Calculated properties

Formula; Space group; System; Method; Result; measured
rhombohedral ordered Sr₀.₅Ca₀.₅SnO₃; No. 148; -; r2SCAN; "crystallographic density Dx 5.46 g/cm^3; ΔE vs. competing phases 47 meV/atom; atomisation energy per atom 5.19 eV atom⁻¹"; -
rhombohedral ordered CdSe₀.₅S₀.₅(011̄8) surface; No. 160; -; r2SCAN; E_surf 0.40 J/m^2; -
rhombohedral TbBiO₃(0001) surface; No. 148; -; r2SCAN; E_surf 0.24 J/m^2; -
Ni4Ta2O9; Pbcn; -; r²SCAN+U; E_form -2.16 eV atom⁻¹; -
tetragonal K₅MnZrTaO₅F₆; No. 129; -; PBEsol+U; "electronic dielectric constant 3.09; lowest optical phonon frequency -86 cm^-1; maximum zone-center phonon frequency with LO-TO splitting 860 cm^-1; max. principal BEC of Zr 7.12 e; maximum principal refractive index n_max 1.82"; -
CaMg2H6; P-31m; -; HSE06; "theoretical direct band gap 4.60 eV; crystallographic density Dx 1.47 g/cm^3; ΔE vs. competing phases 22 meV/atom"; -
zinc-blende ZnS; No. 216; temperature: 300; Boltzmann equation in the hybrid HSE06; "κl,avg (HSE06, T = 300 K) 35.5 W/(m K); lowest principal lattice thermal conductivity (LTC) at 300 K from an HSE06 phonon BTE calculation 35.47 W/(m K); ratio of largest to smallest principal lattice thermal conductivity at 300 K from the phonon Boltzmann equation at the HSE06 level 1.00; average phonon broadening relative to mode frequency at 300 K from the BTE with the HSE06 hybrid functional 1.93 %; coherence fraction κC/κL at 300 K (HSE06, BTE) 1.01 %"; thermal conductivity = 27 W/(m K) (cubic, single crystal, undoped)
rhombohedral Ba₂BiNbO₆; No. 148; -; HSE06; theoretical bandgap 3.17 eV; Ba2BiNbO6 (double perovskite, R-3): band gap = 2.8 eV (film, 300 K, UV-vis-NIR absorption)
X1-Lu₂SiO₅; -; -; r2SCAN; E_form -3.60 eV atom⁻¹; -
tetragonal CaGeN₂; No. 92; -; r2SCAN; εs 13.1; -
orthorhombic Ti₄CN₂; No. 65; -; r2SCAN; volume 11.0 Å^3/atom; -
Nb5TcNi2B6; Cm; (20-1) surface, no spin; r2SCAN; E_surf 3.37 J/m^2; -
tetragonal TiSiTe; No. 129; spin-orbit: if heavy; the Boltzmann equation for a metal (r²SCAN, scaled by Ziman's formula, with PBEsol's spin-orbit correction); phonon-limited resistivity at 77 K from the Ziman formula (r2SCAN, including any spin-orbit correction) 2.18 μΩ cm; -
monoclinic CaAl₄O₇; No. 15; -; r2SCAN; "crystallographic density Dx 2.90 g/cm^3; ΔE vs. competing phases 2 meV/atom; atomisation energy per atom 6.34 eV atom⁻¹"; density = 2.9 g/cm³
ReB2-type WB₂(101̄1) surface; -; -; r2SCAN; E_surf 3.50 J/m^2; -
cubic CoRhP; No. 216; -; r2SCAN; E_form -0.60 eV atom⁻¹; -